| compound | symmetry | system | method | result | measured |
|---|---|---|---|---|---|
| Mo | Im-3m | +1.6% biaxial strain in the (001) plane, other dimensions held | DFT (PBEsol) | N(E) within ~0.2 eV of E_F 0.633 states/eV per atom; mean Fermi speed 7.727 10⁵ m/s; direction-averaged Drude plasma frequency 8.473 eV; ab-plane unscreened plasma frequency 8.427 eV; unscreened plasma frequency along c 8.564 eV; ρ × λ (directional average) 6.144 10⁻¹⁶ Ω m² | Mo (Im-3m): product of resistivity and mean free path 6.2 10⁻¹⁶ Ω m² (film, 295 K, by Fuchs' model, Fuchs-Sondheimer fit of resistivity against thickness); unstrained Mo (Im-3m): plasma energy 7.5 eV |
| α-molybdenum diboride | P6/mmm | pressurized to 12 GPa | DFT (PBE) | N(E) within ~0.2 eV of E_F 0.478 states/eV per atom; mean Fermi speed 6.623 10⁵ m/s | - |